DFT results

Within DFT (r2SCAN), tetragonal Nb<sub>5</sub>In<sub>2</sub>Sn (space group #139) is found to have a volume of 19.1 Å³/atom.
Within hybrid DFT (HSE06), cubic CdO (cadmium oxide) (space group #225) ((001) biaxial strain, ε = -1%) is found to have a volume of 12.9 Å³/atom. In the lab, unstrained CdO (Fm-3m) shows a volume of 12.94 Å³/atom (diffraction).
Within DFT (PBEsol), monoclinic Pt<sub>3</sub>Ni<sub>3</sub>Ge<sub>4</sub> (space group #8) (at 5 GPa) is found to have a volume of 14.0 Å³/atom.
Nb5Te4 (space group I4/m) (+1% biaxial strain in the (001) plane) was studied in DFT (r2SCAN), where its volume equals 22.4 Å³/atom. In the lab, unstrained Nb5Te4 (I4/m) shows a volume of 21.63 Å³/atom (diffraction).
monoclinic Hg<sub>2</sub>Mg<sub>3</sub>Se<sub>3</sub>Te<sub>2</sub> (space group #8) was studied in DFT (PBEsol), where its volume equals 29.7 Å³/atom.
Within DFT (PBEsol), rhombohedral B<sub>5</sub>PAs<sub>3</sub>Sb (space group #160) is found to have a volume of 14.1 Å³/atom.
triclinic C<sub>8</sub>H<sub>5</sub>ClN<sub>4</sub> (space group #2) (at 3 GPa) was studied in r2SCAN+D3(BJ), where its volume equals 9.3 Å³/atom.
LaTaO4 (space group Pbca) was studied in PET-OMAD-S (machine-learned potential) (remark: doubtful), where its volume equals 14.1 Å³/atom. In experiments on it, the volume is 13.66 Å³/atom (diffraction).
ordered SnZnTe0.5S0.5Se (space group P3m1) (at 2 GPa) was studied in optPBE-vdW, where its volume equals 27.5 Å³/atom.
Within MACE-MPA-0 (machine-learned potential), cubic TiO (titanium monoxide) (space group #225) is found to have a volume of 9.7 Å³/atom. Measurements on it find a volume of 9.11 Å³/atom (diffraction).
Within DFT (PBEsol), cubic Co<sub>4</sub>CuSe<sub>8</sub> (space group #216) (uniaxial strain ε = +1.2% along [001]) is found to have a volume of 18.0 Å³/atom.
Within SG4, orthorhombic Cu<sub>4</sub>In<sub>4</sub>Se<sub>7</sub>S (space group #44) is found to have a volume of 23.6 Å³/atom.
monoclinic Pb<sub>3</sub>Sn<sub>3</sub>Se<sub>4</sub>Te<sub>2</sub> (space group #12) was studied in PET-OMAD-S (machine-learned potential), where its volume equals 29.1 Å³/atom.
Within DFT (PBEsol), Cd2ZnSSe2 (space group Cmc21) is found to have a volume of 24.9 Å³/atom.
Within DFT (PBEsol), orthorhombic Li<sub>2</sub>SiO<sub>3</sub> (lithium metasilicate) (space group #36) is found to have a volume of 9.8 Å³/atom. Measurements on it find a volume of 9.84 Å³/atom (diffraction).
CsSrSb (space group P63/mmc) was studied in PBEsol+D3, where its volume equals 36.5 Å³/atom.
Within DFT (r2SCAN), orthorhombic FeRuZn<sub>6</sub> (space group #63) is found to have a volume of 13.3 Å³/atom.
Within SevenNet-l3i5 (machine-learned potential), SrNi2P2 (space group I4/mmm) (+2.4% biaxial strain in the (110) plane) is found to have a volume of 17.3 Å³/atom.
Within DFT (PBEsol), rhombohedral Y<sub>4</sub>Si<sub>2</sub>SeS (space group #160) is found to have a volume of 23.5 Å³/atom.
Within DFT (PBEsol), α-zinc pyrovanadate (at 4.5 GPa) is found to have a volume of 11.6 Å³/atom. In the lab, Zn2V2O7 (C2/m) at ambient pressure shows a volume of 12.71 Å³/atom (diffraction).
Within DFT (PBEsol), LaIrAl (space group P-62m) is found to have a volume of 20.3 Å³/atom.
Within DFT (PBEsol), rhombohedral MgHg<sub>3</sub>S<sub>4</sub> (space group #160) (uniaxial strain ε = +1% along [1-100]) is found to have a volume of 24.8 Å³/atom.
rhombohedral YFe<sub>3</sub> (space group #166) was studied in DFT (PBEsol), where its volume equals 14.2 Å³/atom.
orthorhombic BaCu<sub>3</sub>O<sub>4</sub> (space group #65) (uniaxial strain ε = +2.25% along [001]) was studied in MACE-MPA-0 (machine-learned potential), where its volume equals 15.9 Å³/atom. In experiments on unstrained BaCu3O4 (Cmmm), the volume is 14.97 Å³/atom (diffraction).